DFT results

- hexagonal MoTe2 (space group P-6m2), sheet, 1 layer: rVV10 calculated band gap 1.0 eV [experiment: MoTe2 (P63/mmc): optical gap 1.1 eV (nanostructure, 1 layer, absorption spectrum)]
- cubic Cs2RbScF6 (space group Fm-3m), (110) face, 9.9 Å film: hybrid DFT (HSE06) surface energy per unit area 0.3 J/m2
- GdFeO3-type BiMnO3, (001) face, 8.1 Å film: hybrid DFT (HSE06) ionization potential (IP) 5.5 eV
- trigonal Mg5Pd (space group P31m), Ni dopant on a Pd site, 1 in 12: PET-OMat-S (machine-learned potential) substitution energy E_sub 1.5 eV